LaIrSi3 in I4mm (-1% biaxial strain in the (001) plane) was studied in DFT (r2SCAN), where its volume equals 17.9 A^3/atom. When unstrained LaIrSi3 (I4mm) is measured, the volume is 18.04 Å³/atom (diffraction).